Simulation summary

According to LDA, a neutral P antisite on the B site (P_B) in cristobalite-type boron orthophosphate [I4̄] (30-atom cell) has a calculated largest spacing between adjacent energy levels near the Fermi level of 3.722 eV and a calculated ε(lowest unoccupied) − ε(highest occupied) of 3.722 eV.
At the HSE06@PBE level, a (112̄0)-oriented AlB₂N₃ surface [P3m1] (8.2 Å film) shows an electron affinity (EA) of 2.57 eV.
According to LDA, WMoS4 [Cm] has a calculated energy gap of 0.75 eV. In experiments on WMoS4 (alloy, P63/mmc), the band gap is 1.4 eV (photoluminescence at ambient conditions).
According to PBE+D3, Sb₄SeS₃I₄ [Pm] has a formation energy per atom of -0.48 eV/atom.